formula & symmetry & case & experiment & functional & result \\
\hline
dimethylsilyldimethylamine (DMSDMA) at 120 °C & - & - & - & B3LYP-D3(BJ) saddle energies with OrbMol vibrations in transition-state theory and a hole-coating simulation & log10 hole-coating exposure (Pa·s) 4.82; common logarithm of the covered fraction of the less reactive surface -9.66 \\
O in 7 µm thick Si doped to 3 × 10¹⁵ cm⁻³ & - & - & - & VASP (PBE, full mesh) & E$_t$ − E$_v$ of the first level 0.900 eV; position of the last level below the conduction band minimum (CBM) 0.254 eV; log₁₀ of the dark current density J$_{dark}$ -19.6 A/cm² \\
K3CoO4 & I-42m & - & - & r2SCAN+U & magnetic moment 0.00 μ_B/atom \\
CrB-type ThCo & - & - & - & r2SCAN+rVV10 & magnetic moment 0.00 μ_B/atom \\
tetragonal KNa$_2$CuO$_2$ & I4mm & - & - & DFT (r2SCAN) & calculated density 2.98 g/cm³; energy relative to competing phases 7 meV/atom; E$_{coh}$ 3.33 eV atom⁻¹ \\
rhombohedral Pd$_4$As$_3$Te$_2$ & R3m & (0001)-oriented surface & - & learned potential, on a structure that it relaxed and DFT didn't & energy of adsorption of OH from a machine-learning force field (MLFF) at the MLFF-relaxed geometry 1.25 eV \\
trigonal Cs$_3$Bi$_2$Cl$_9$ & P$\bar{3}$m1 & - & Cs3Bi2Cl9 (Pnma): density = 3.848 g/cm³ (298 K) & r2SCAN+rVV10 & calculated density 4.08 g/cm³; energy relative to competing phases -10 meV/atom; E$_{coh}$ 3.17 eV atom⁻¹ \\
triclinic Ca$_3$Be$_2$F$_{10}$ & P$\bar{1}$ & - & - & hybrid DFT (HSE06) & calculated minimum direct energy gap 9.43 eV \\
SiMe(OMe)3, 140 °C & - & - & - & PySCF (B3LYP, small basis) & E$_{TS}$ on oxide 0.96 eV; reaction energy on the oxide surface -0.22 eV; log₁₀ S (selectivity for oxide) 3.67 \\
tetragonal ErGa$_2$Al$_2$ & I4/mmm & - & - & DFT (r2SCAN) & ΔH$_f$ -0.40 eV atom⁻¹ \\
Ba3Lu2O5Se & P4/mmm & - & - & hybrid DFT (HSE06) & calculated VBM–CBM gap 3.66 eV \\
trigonal TaIrTe$_2$ & P3m1 & - & - & r2SCAN+rVV10 & atomic volume 26.1 Å^3/atom \\
cubic Ba$_2$PbHfO$_6$ & Fm$\bar{3}$m & - & - & hybrid DFT (HSE06) & calculated VBM–CBM gap 3.86 eV \\
AlB2-type YB$_2$ & - & (10$\bar{1}$1)-oriented surface & - & DFT-PBE & work function φ 3.17 eV \\
trigonal SrZn$_2$As$_2$ & P$\bar{3}$m1 & - & - & DFT (r2SCAN) & atomic volume 22.4 Å^3/atom \\
L12 Pt3Ga & Pm-3m & - & Pt3Ga (P4/mbm): volume = 14.76 Å³/atom (diffraction) & DFT (r2SCAN) & atomic volume 14.9 Å^3/atom \\
TiN: the TiN(001) surface with 1 N and 4 O added, structure 45e0b8 & - & - & - & our DFT code (PBEsol) & ΔE vs. initial structure 0.39 eV \\
tetragonal SrIr$_2$Al$_4$ & I4/mcm & - & - & DFT (r2SCAN) & atomic volume 17.5 Å^3/atom \\
hexagonal CsMgCl$_3$ & P6$_3$/mmc & (21$\bar{3}$0)-oriented surface & - & r2SCAN+rVV10 & surface energy per unit area 0.27 J m-2 \\
Na2SiO2(OH)2 & C2 & - & - & DFT (r2SCAN) & magnetic moment 0.00 μ_B/atom \\
LiS & Fm-3m & (100) surface & - & DFT-PBE & surface energy per unit area 0.25 J m-2 \\
tetragonal La$_3$C$_2$O$_2$ & I4/mmm & - & - & r2SCAN+rVV10 & ΔH$_f$ -1.93 eV atom⁻¹ \\
α-TiNBr & Pmmn & (001) surface & - & band alignment in G0W0 (on r2SCAN's bands) & IP (G0W0, most stable surface) 6.94 eV; G0W0 electron affinity 5.41 eV \\
recoiling cadmium atom in −1%-strained GaP & - & - & - & VASP (LDA) & displacement threshold 9.94 eV; knock-on threshold electron energy 373 keV; E$_{FP}$ 4.50 eV; barrier to recombination 0.411 eV \\
hexagonal ThPd$_3$Al$_2$ & P6/mmm & - & - & DFT (r2SCAN) & magnetic moment 0.07 μ_B/atom \\
tetragonal BaRh$_2$Sb$_2$ & I4/mmm & - & - & r2SCAN+rVV10 & atomic volume 24.5 Å^3/atom \\
3-fold coordinated V$_O$ in polar-phase HfO$_2$ for Δμ(O) = −1.8 eV & - & - & - & VASP (HSE06 single points, Freysoldt) & relaxation energy (1st e⁻) 1.24 eV; E$_{opt}$ of the first trapped electron 3.72 eV; correlation energy U of the defect center 0.486 eV; binding energy E$_b$ 0.000 eV \\
hexagonal KSiBO$_4$ & P$\bar{6}$ & - & - & DFT (r2SCAN) & magnetic moment 0.00 μ_B/atom \\
hcp Pb & - & (10$\bar{1}$2)-oriented surface & Pb (Fm-3m): mean surface energy = 0.56 J/m² (generally measured just below melting point) & DFT-PBE & surface energy per unit area 0.34 J m-2 \\
tetragonal PtCu & P4/mmm & - & PtCu (rhombohedral mineral, R-3m): density = 15.63 g/cm³ (calculated from X-ray cell) & DFT-PBE & calculated density 15.47 g/cm³; energy relative to competing phases 38 meV/atom; E$_{coh}$ 4.65 eV atom⁻¹; electronic density of states at the Fermi level N(E$_F$) 0.94 per eV per atom \\
tetragonal NbSBr & I$\bar{4}$m2 & - & - & DFT (r2SCAN) & ΔH$_f$ -1.25 eV atom⁻¹ \\
hexagonal Mg$_6$In$_2$Sn & P$\bar{6}$2m & - & - & DFT (r2SCAN) & calculated density 4.02 g/cm³; energy relative to competing phases 46 meV/atom; E$_{coh}$ 2.16 eV atom⁻¹; electronic density of states at the Fermi level N(E$_F$) 0.34 per eV per atom \\